DFT results

Within DFT-LDA, CSi3 in R3m (remark: without LO-TO splitting) is found to have a highest zone-center phonon of 726 cm⁻¹.
Within r2SCAN meta-GGA, IrTe2 in C2/m (-1% biaxial strain in the (001) plane) is found to have a lattice constant a of 19.86 Å, a lattice constant b of 3.989 Å, a lattice constant c of 5.464 Å, a density of 10.30 g/cm³, a mean distance to the nearest neighbour of 2.630 Å and a shortest distance from Te to its first shell of neighbours of 2.600 Å. Measurements on IrTe2 (C2/m) find a = 19.945, b = 3.996, c = 5.313 Å (powder XRD, on the paper's own axes). Measurements on unstrained IrTe2 (P-3m1) find a density of 10.3 g/cm³ (X-ray density).
Within MACE-MPA-0 (machine-learned potential), CoSc2SnO6 in P-6m2, #187 is found to have a bulk modulus of 153 GPa.
Mg5S3SeTe in Imm2, #44 was studied in HSE03, where its computed band gap equals 2.46 eV.